Calculated properties

With r²SCAN+D4, we obtain for Ca₂H₂Se in No. 164 a calculated Eg of 1.8 eV.

With optB88-vdW, we obtain for AlB2-type tungsten diboride a calculated Eg of 0.0 eV. In the lab, WB2 (P63/mmc) shows a band gap of 0 eV (metallic, no gap).

With M05-2X, we obtain for LaAuSe2 in C2/m (-3% biaxial strain in the (001) plane, other dimensions held) a calculated Eg of 4.2 eV.

Calculations on CaGe₂NiRu in No. 119 with r²SCAN yield a calculated Eg of 0.0 eV.